Calculated properties

Crystal & Space group & System & Theory & Remark & Ionisation energy [eV] & experimental value \\
\hline
Ge$_{2}$SSe & P2$_{1}$/m & atomically thin sheet, 1 monolayer & r2SCAN & - & 4.8 & Ge2SSe (alloy, Pnma): ionisation energy = 5.6 eV (XPS) \\
SiO$_{2}$ (silica) & P2$_{1}$ & (1 0 0) surface, 4.4 Å thick film & PBEsol & - & 8.4 & SiO2 (amorphous): ionisation energy = 9.4 eV \\
(11$\bar{2}$0) Ga$_{5}$P$_{4}$As surface & R3m & 7.8 Å thick film & HSE06 & - & 5.7 & - \\
(10$\bar{1}$0) Cs$_{2}$MgCdBr$_{6}$ surface & P$\bar{3}$m1 & 13.1 Å thick film & PBEsol & - & 5.8 & - \\
(1 1 0) Cu$_{4}$OS surface & P$\bar{4}$3m & 6.4 Å thick film & PBEsol & - & 5.3 & - \\
MoSSe & Pm & atomically thin sheet, 2 layers thick & HSE06@PBE & doubtful & 5.4 & - \\
(1 0 0) GeSi$_{2}$C$_{2}$Sn surface & I$\bar{4}$m2 & 3.5 Å thick film & PBEsol & - & 3.8 & - \\
In2GaP2As & Imm2 & (010) surface, 12.3 Å film & HSE06@PBE & - & 5.3 & - \\
GeCr$_{2}$SiTe$_{6}$ & R3 & atomically thin sheet, 2 layers thick & LDA & - & 5.1 & - \\
SnBiSbSe$_{4}$ & R3m & atomically thin sheet, 2 layers thick & rev-vdW-DF2 & doubtful & 5.6 & - \\
(0 1 0) SnSiO$_{4}$ surface & Cmmm & 12.9 Å thick film & PBEsol & - & 7.3 & - \\
(10$\bar{1}$0) wurtzite zinc selenide surface & - & 13.8 Å thick film & PBEsol & - & 5.6 & ZnSe (F-43m): ionisation energy = 6.82 eV (vacuum-cleaved surface) \\
In$_{2}$SeS & P$\bar{3}$m1 & atomically thin sheet, 1 monolayer & PBE0 & doubtful & 7.0 & - \\
Ge$_{2}$Sb$_{4}$Se$_{3}$Te$_{5}$ & Cm & atomically thin sheet, 1 monolayer & r2SCAN & doubtful & 5.9 & - \\
InS (indium monosulfide) & - & atomically thin sheet & r2SCAN & - & 6.0 & - \\
(1 0 1) LiCuS surface & P4$_{2}$/mmc & 9.5 Å thick film & r2SCAN & - & 3.5 & - \\
HfSn$_{3}$S$_{8}$ & P$\bar{3}$m1 & atomically thin sheet, 2 layers thick & rev-vdW-DF2 & - & 7.1 & - \\
Bi3SbTe6 & Cm & sheet, 2 layers & r²SCAN+D4 & doubtful & 5.2 & - \\
(1 1 0) ZrPtGe surface & F$\bar{4}$3m & 4.3 Å thick film & PBE & - & 4.0 & - \\
Janus SnSSe & - & atomically thin sheet, 3 layers thick & HSE06@PBE & doubtful & 6.8 & - \\
BiSb & R3m & (11-20) surface, 11.0 Å film & LDA & - & 4.6 & - \\
(0 1 0) Pb$_{3}$HgSeTe$_{3}$ surface & Amm2 & 6.1 Å thick film & rSCAN & - & 4.7 & - \\
zinc-blende MgSe & F-43m & (110) surface, 8.4 Å film & PBEsol & - & 6.3 & - \\
CaZnO2 & R-3m & (11-20) surface, 4.8 Å film & BLYP+D3 & - & 3.2 & - \\
In2AlSb3 & P3m1 & (11-20) surface, 9.1 Å film & PBE0@PBE & - & 5.3 & - \\
WTeSe & Pm & atomically thin sheet, 1 monolayer & PBE+D3(BJ) & doubtful & 4.7 & - \\
(11$\bar{2}$0) Zn$_{3}$SSe$_{2}$ surface & P3m1 & 6.0 Å thick film & HSE06@PBE & - & 6.5 & - \\
diamond (carbon) & - & (1 1 0) surface, 8.8 Å layer with hydrogen surface passivation & PBEsol & - & 3.1 & - \\
rhombohedral antimony selenide & - & atomically thin sheet, 1 monolayer & r²SCAN+rVV10 & - & 5.6 & Sb2Se3 (orthorhombic, Pbnm setting, Pnma): ionisation energy = 5.13 eV ((100) face, XPS valence band edge and secondary electron cut-off) \\
(0 1 0) InAl$_{4}$P$_{3}$As$_{2}$ surface & Cm & 6.0 Å thick film & PBE+D3(BJ) & - & 5.4 & - \\
(0 0 1) α-cristobalite-like carbon dioxide surface & - & 9.9 Å thick film & PBE & - & 9.2 & - \\
(10$\bar{1}$0) MgLiP surface & P$\bar{6}$2m & 11.3 Å thick film & LAK & - & 4.0 & - \\